Calculated properties

PBE gives Ge-IV a cell volume per atom of 22.0 Å^3/atom. Measurements on Ge (Fd-3m) find a volume of 22.63 Å³/atom (diffraction).
MACE-MPA-0 (machine-learned potential) gives cubic MnS2 in #205 a cell volume per atom of 13.7 Å^3/atom.
PBE gives BaSnHf2O6 in P4/mmm a cell volume per atom of 14.5 Å^3/atom.
PBEsol+D3(BJ) predicts that orthorhombic In2Al2P3Sb in #38 has a cell volume per atom of 24.1 Å^3/atom.
PBEsol gives HfZr2N4 in Imma a cell volume per atom of 13.2 Å^3/atom.
GFN1-xTB (tight binding) predicts that orthorhombic GeSi7 in #35 has a cell volume per atom of 23.4 Å^3/atom.
Stillinger-Weber (force field) predicts that rhombohedral Hg3Zn2Se2Te3 in #160 has a cell volume per atom of 29.0 Å^3/atom.
PBE+D3(BJ) gives MoReS4 in Cm a cell volume per atom of 17.0 Å^3/atom.
PBE predicts that cubic FeW in #221 has a cell volume per atom of 13.7 Å^3/atom.
PBEsol predicts that monoclinic Cs2LiGaH5F in #8 has a cell volume per atom of 16.1 Å^3/atom.
r2SCAN gives triclinic Ba4SeS7 in #1 a cell volume per atom of 30.3 Å^3/atom.
PBEsol gives monoclinic ZrTi5N6 in #12 a cell volume per atom of 9.8 Å^3/atom.
rev-vdW-DF2 gives rhombohedral Ga2TeSe in #160 a cell volume per atom of 27.8 Å^3/atom.
PBEsol predicts that orthorhombic PtNiSi2 in #31 has a cell volume per atom of 13.4 Å^3/atom.
PW91 predicts that cubic Pb4TeSe3 in #221 has a cell volume per atom of 31.3 Å^3/atom.
PBE+D3(BJ) gives 3R-NbSe2 in #160 a cell volume per atom of 20.9 Å^3/atom. In the lab, it shows a volume of 21.62 Å³/atom (diffraction).
optB88-vdW gives face-centered cubic Th a cell volume per atom of 32.2 Å^3/atom. When it is measured, the volume is 32.86 Å³/atom (diffraction).
PBEsol gives ilmenite NaBiO3 in #148 a cell volume per atom of 14.5 Å^3/atom. Measurements on it find a volume of 14.31 Å³/atom (diffraction).
PET-MAD-S 1.6 (machine-learned potential) predicts that GaN has a cell volume per atom of 11.4 Å^3/atom. When GaN (P63mc) is measured, the volume is 11.52 Å³/atom (diffraction).
Stillinger-Weber (force field) predicts that trigonal HgCd2S2Se in #156 has a cell volume per atom of 25.9 Å^3/atom.
PBE gives monoclinic NaLiTaNbO6 in #5 a cell volume per atom of 13.4 Å^3/atom.
PBE predicts that chalcopyrite ZnGeP2 has a cell volume per atom of 20.5 Å^3/atom. As measured, ZnGeP2 (I-42d) has a volume of 20.05 Å³/atom (diffraction).
LDA predicts that monoclinic CdHg2Zn2Te5 in #8 has a cell volume per atom of 30.5 Å^3/atom.
PET-OMAD-S (machine-learned potential) predicts that Ge3Si5 in Cm has a cell volume per atom of 20.9 Å^3/atom.